crystal & symmetry & system & theory & remark & result & measured \\
\hline
RhMn & R$\bar{3}$m, No. 166 & - & DFT-r2SCAN & not the ground state; doubtful; without LO-TO splitting & highest-frequency Γ mode without LO–TO splitting 292 cm⁻¹ & - \\
ilmenite-type sodium niobium oxide & R$\bar{3}$, No. 148 & (0001) biaxial strain, ε = -2% & vdW-DF2 & - & atomic volume 13.1 Å³ per atom & unstrained NaNbO3 (R-3): volume = 12.83 Å³/atom (diffraction) \\
Hf2V3Cu & R-3m & - & MS0 & - & average DOS within approximately ±0.2 eV of the Fermi level 1.068 states/eV per atom & - \\
La$_2$OTe$_2$ & Ibam, No. 72 & in the unit cell of La$_2$OSe$_2$ & DFT-HSE06 & - & calculated energy band gap 0.26 eV & - \\
ordered Hf$_{0.125}$Ti$_{0.125}$Zr$_{0.75}$ & Cmmm, No. 65 & - & DFT-PBEsol & without LO-TO splitting & highest-frequency Γ mode without LO–TO splitting 193 cm⁻¹ & - \\
Mg$_2$CdZnO$_4$ & P4mm, No. 99 & - & B3LYP & - & calculated energy band gap 2.54 eV & - \\
Ta$_{10}$AgAu & C2/m, No. 12 & - & DFT-HSE06 & - & formation enthalpy 0.07 eV atom⁻¹ & - \\
Rb2InBiI6 & R-3 & -2.4% biaxial strain in the (11-20) plane & DFT-r2SCAN & - & lowest zone-center optical phonon frequency (negative if imaginary) 14.36 cm⁻¹ & - \\
caesium dichloroiodide & R$\bar{3}$m, No. 166 & - & DFT-PBEsol & - & static relative permittivity 9.0 & - \\
HfNb$_3$S$_6$Te$_2$ & P3m1, No. 156 & - & rVV10 & without LO-TO splitting & highest-frequency Γ mode without LO–TO splitting 365 cm⁻¹ & - \\
2H-WS2 & P63/mmc & - & GFN1-xTB (tight binding) & doubtful: it relaxed to a cell whose proportions differ from the given one's by over 8% & atomic volume 17.1 Å³ per atom & volume = 17.68 Å³/atom (diffraction) \\
Na$_2$GeSeTe & P2$_1$/m, No. 11 & - & DFT-r2SCAN & - & calculated density 3.695 g/cm3; average nearest-neighbour interatomic distance 2.696 angstrom; cell length a 8.216 angstrom; b 4.119 angstrom; cell length c 8.828 angstrom; cell angle beta (conventional cell) 101.9 ° & - \\
TiNbWAl & P4mm, No. 99 & - & PET-MAD-S 1.6 (machine-learned potential) & - & compression modulus 147 GPa & - \\
ordered YAs$_{0.75}$Sb$_{0.25}$ & Cmmm, No. 65 & - & DFT-HSE06 & - & atomic volume 25.8 Å³ per atom & - \\
CaScCuTe$_3$ & Cmcm, No. 63 & - & DFT-PBEsol & - & compression modulus 48 GPa & - \\
BaGa2O4 & P21 & - & DFT-HSE06 & - & CBM effective mass 0.38 m_e & - \\